Simulation summary

| Compound | Space group | Functional | Result | experiment |
|---|---|---|---|---|
| rhombohedral WInN3 | R-3 | r2SCAN | calculated band gap 1.85 eV | - |
| monoclinic Cr3V2Si | P2/m | r2SCAN | magnetic moment 0.05 μB/atom | - |
| orthorhombic FeLaO3 | Cmcm | a learned potential, on a structure that the potential relaxed and DFT didn't | volume by a learned potential, on a structure that it relaxed and DFT didn't 15.07 Å³ per atom; formation energy by a learned potential, on a structure that it relaxed and DFT didn't -2.790 eV per atom; energy above rivals by a learned potential, on a structure that it relaxed and DFT didn't 85 meV per atom | FeLaO3 (Pnma): volume = 12.10 Å³/atom (50 K, diffraction), formation enthalpy = -1351 kJ/mol (compiled experimental thermochemistry) |
| triclinic MoSr2OS3 | P-1 | r2SCAN | volume 22.4 Å³/atom | - |
| monoclinic Al4HfGeSb | Pm | r2SCAN | volume 21.9 Å³/atom | - |
| tetragonal Co4Fe3Si | P4/mbm | r2SCAN | formation energy -0.28 eV/atom | - |
| orthorhombic Rb2NH2Cl | Pmn21 | r2SCAN+rVV10 | volume 19.1 Å³/atom | - |
| rhombohedral Ti5Te6 | R-3 | r2SCAN+rVV10 | formation energy -0.84 eV/atom | - |
| trigonal AlScMnYO6 | P31m | r2SCAN | density 4.60 g/cm³; energy above competing phases 47 meV/atom; cohesive energy 6.48 eV/atom | - |
| orthorhombic W2CaO6 | Pmn21 | r2SCAN+U | density 7.36 g/cm³; energy above competing phases 101 meV/atom | - |
| monoclinic RuInSrO5 | C2/m | r2SCAN | magnetic moment 0.00 μB/atom | - |
| monoclinic K3BSe3 | P21/m | r2SCAN+rVV10 | volume 29.0 Å³/atom | - |
| tetragonal TaCs9As8I6 | P4 | DD-r2SCANH with spin-orbit coupling | excess of the least direct gap over the band gap by DD-r2SCANH 0.03 eV | - |
| orthorhombic Ga2PtCoO6 | I212121 | r2SCAN+U | density 7.42 g/cm³; energy above competing phases 90 meV/atom | - |
| triclinic MoFeMn2O6 | P1 | r2SCAN+U | formation energy -1.94 eV/atom | - |
| orthorhombic CdCs6Ge8 | Fmm2 | HSE06 | formation energy -0.20 eV/atom | - |
| monoclinic VCr2Ga2O8 | C2/m | r2SCAN+U | density 4.90 g/cm³ | - |
| MgTiO2 | P63/mmc | a learned potential, at 300 K with vibrations, on a structure that the potential relaxed and DFT didn't | volume at 300 K with vibrations by a learned potential 9.39 Å³ per atom | - |
| rhombohedral Mg15CaSi8 | R3m | r2SCAN | bulk modulus 53 GPa | - |
| cubic Y7TbH16 | Fm-3m | r2SCAN | shear modulus 54 GPa; Young's modulus 134 GPa | - |
| HfMoFeCo3Al2 | Pmm2 | PBEsol | magnetic moment 0.37 μB/atom | - |
| La7As8 | P-1 | r2SCAN+rVV10 | volume 28.9 Å³/atom | - |
| cubic Ir2FeSc | Fm-3m | r2SCAN | shear modulus 92 GPa; Young's modulus 241 GPa | - |
| orthorhombic Ge3Si | Pmma | r2SCAN | calculated least direct gap 0.60 eV | - |